Computed values

NaPF4 (Cmcm), on the lattice of NaBF4 by PBEsol -> calculated Eg 3.0 eV
Au₂AgSn (C2/m, monoclinic), under 0.5 GPa pressure by PBE+SOC -> calculated Eg 0.0 eV
HfZrO4 (Pmmn) by HSE06@PBE -> calculated Eg 6.3 eV
germanium dioxide, isolated sheet by PBE -> calculated Eg 3.0 eV
GaP (R-3m) by GW (G0W0 from PBE) -> calculated Eg 1.3 eV [experiment: GaP (F-43m): band gap = 2.25 eV (p-type)]
BaSrNiAsO₆ (I4̄m2, tetragonal) by PBEsol -> calculated Eg 0.0 eV
MgO (Fm-3m) by HSE06 -> calculated Eg 6.2 eV [experiment: band gap = 7.8 eV]
cubic tungsten trioxide, +0.8% biaxial strain parallel to (110) by PBE+rVV10L -> calculated Eg 0.6 eV [experiment: unstrained WO3 (P21/c): band gap = 2.6 eV (bulk)]